Crystal & Symmetry & Case & Functional & Remark & Result & experimental value \\
\hline
Al$_7$NiRh$_2$Cu$_4$ & C2/m, monoclinic & - & PET-OMat-S (machine-learned potential) & - & Voigt–Reuss–Hill shear modulus 54.08 GPa; Young's modulus E in the Hill approximation 143.9 GPa; polycrystalline Poisson's ratio ν (Hill average) 0.331; aggregate compressional wave velocity V$_P$ 5.786 km/s; transverse elastic wave velocity in the polycrystal 2.911 km/s; θ$_D$ from elastic constants 411.8 K & - \\
Ga$_2$Co$_3$Mn & P$\bar{3}$m1, trigonal & uniaxial ε_[1$\bar{1}$00] = +2.4%, ε$_⊥$ = 0 & MACE-MPA-0 (machine-learned potential) & - & E$_{strained}$ − E$_{unstrained}$ 6.417 meV atom⁻¹; uniaxial normal stress (compression negative) 6.894 GPa & - \\
rock-salt YTe & Fm$\bar{3}$m, cubic & - & PET-MAD-S 1.6 (machine-learned potential) & without LO-TO splitting & highest phonon wavenumber at q = 0 (without LO–TO splitting) 169 cm⁻¹ & - \\
BeHgMg$_2$Te$_4$ & P3m1, trigonal & - & SCAN & - & calculated lowest direct bandgap 0.990 eV & - \\
SnNb$_2$Ca$_2$Ge & Cmcm, orthorhombic & -0.5% strain applied along the [010] axis & r2SCAN+SOC & - & density of electronic states g(E) within roughly 0.4 eV on either side of the Fermi level 0.613 states/eV per atom & - \\
CoFeTaTi & F$\bar{4}$3m, cubic & - & DFT-PBEsol & - & magnetic moment per atom 0.43 μB/atom & - \\
BiSn$_4$Ga$_2$As & Aem2, orthorhombic & +3.6% (001) biaxial strain & DFT-HSE06 & - & density of electronic states g(E) within roughly 0.4 eV on either side of the Fermi level 0.100 states/eV per atom; E$_{strained}$ − E$_{unstrained}$ 16.55 meV atom⁻¹; ⟨σ$_∥$⟩ (tension positive) 2.219 GPa & - \\
Ta$_{13}$Cu$_3$ & Amm2, orthorhombic & - & HISS & - & calculated E$_{gap}$ 0.00 eV & - \\
Zn$_8$NbMn$_3$ & P3m1, trigonal & - & PET-OMat-S (machine-learned potential) & - & V/N 14.6 A^3/atom & - \\
AgNaS & Cmme, orthorhombic & - & SevenNet-0 (machine-learned potential) & - & E$_{form}$ -0.62 eV/atom & - \\
CdKCO$_3$F & P$\bar{6}$m2, hexagonal & under an applied pressure of 1.5 GPa & DFT-r2SCAN & - & electron effective mass 0.44 m_0 & - \\
ZnAu$_6$Ti & P4/mmm, tetragonal & - & DFT-PBEsol & - & V/N 16.6 A^3/atom & - \\
BeHgPbSe4 & I-4 & - & DFT-HSE06 & - & electron effective mass 0.11 m_0 & - \\
Pt$_5$Pd & C2/m, monoclinic & - & DFT-PBEsol & - & ρ$_{calc}$ 20.11 g/cm3; average nearest-neighbor distance 2.750 Å; a-axis lattice constant 12.03 Å; unit-cell parameter b 2.758 Å; unit-cell parameter c 5.531 Å; angle β between the conventional lattice vectors a and c 103.2 ° & - \\
NiZnO$_2$ & R3m, rhombohedral & FM configuration & rev-vdW-DF2+U & - & V/N 11.0 A^3/atom & - \\
Al$_2$GaP$_3$ & P3m1, trigonal & - & GFN1-xTB (tight binding) & - & frequency of the lowest Γ-point optical mode (negative values denote imaginary frequencies) 73.55 cm⁻¹ & - \\
CuFe$_2$Sc$_3$ & P4/mmm, tetragonal & - & MACE-MPA-0 (machine-learned potential) & - & E$_{form}$ -0.14 eV/atom & - \\
Ga$_2$AuRhLa & P4/nmm, tetragonal & - & DFT-HSE06 & - & calculated E$_{gap}$ 0.00 eV & - \\
Cr$_4$W$_4$Ta & I4/mmm, tetragonal & under an applied pressure of 6 GPa & DFT-HSE06 & - & density of electronic states g(E) within roughly 0.2 eV on either side of the Fermi level 0.378 states/eV per atom & - \\
MgZn3SeTe3 & P3m1 & - & DFT-PBEsol & - & θ$_D$ from elastic constants 213.0 K & - \\
Pt$_7$Mn & Cmmm, orthorhombic & -1.5% (001) biaxial strain & DFT-PBEsol & - & longest center-to-vertex distance in the Pt coordination polyhedron 2.812 Å; out-of-plane strain normal to (001) 1.922 % & - \\
C & Fd-3m & - & PET-OMat-S (machine-learned potential) & - & V/N 5.7 A^3/atom & volume = 5.67 Å³/atom (303 K, diffraction) \\
Ag$_2$PdO & Cmcm, orthorhombic & - & DFT-PBEsol & - & calculated E$_{gap}$ 0.00 eV & - \\
In$_5$CoGd & P4/mmm, tetragonal & - & DFT-r2SCAN & - & V/N 22.2 A^3/atom & - \\